TiWRuAg in P4mm, tetragonal
functional: GGA-PBEsol
Debye temperature from elastic constants: 326.0 K

TiLi$_2$Al in Fm$\bar{3}$m, cubic
functional: r²SCAN
Debye temperature from elastic constants: 598.3 K

MoP in P-6m2, at 4 GPa
functional: GGA-PBEsol
Debye temperature from elastic constants: 616.2 K
expt.: MoP (hexagonal WC-type, P-6m2) at ambient pressure: Debye temperature 573 K (single crystal, calorimetric, specific heat)

LiBeSb in P4/nmm, tetragonal
functional: GGA-PBEsol
Debye temperature from elastic constants: 293.6 K

SrCdSi in P$\bar{6}$m2, hexagonal
functional: GGA-PBEsol
Debye temperature from elastic constants: 277.7 K

NiRhAl2 in P4/mmm
functional: LDA
Debye temperature from elastic constants: 522.3 K

zinc blende gallium antimonide in F$\bar{4}$3m, cubic, (110) biaxial strain, ε = -0.75%
functional: GGA-PBEsol
Debye temperature from elastic constants: 256.4 K
expt.: unstrained GaSb (zincblende, F-43m): Debye temperature 266 K (300 K)

Al$_2$NP in R$\bar{3}$m, rhombohedral
functional: GGA-PBEsol
Debye temperature from elastic constants: 585.5 K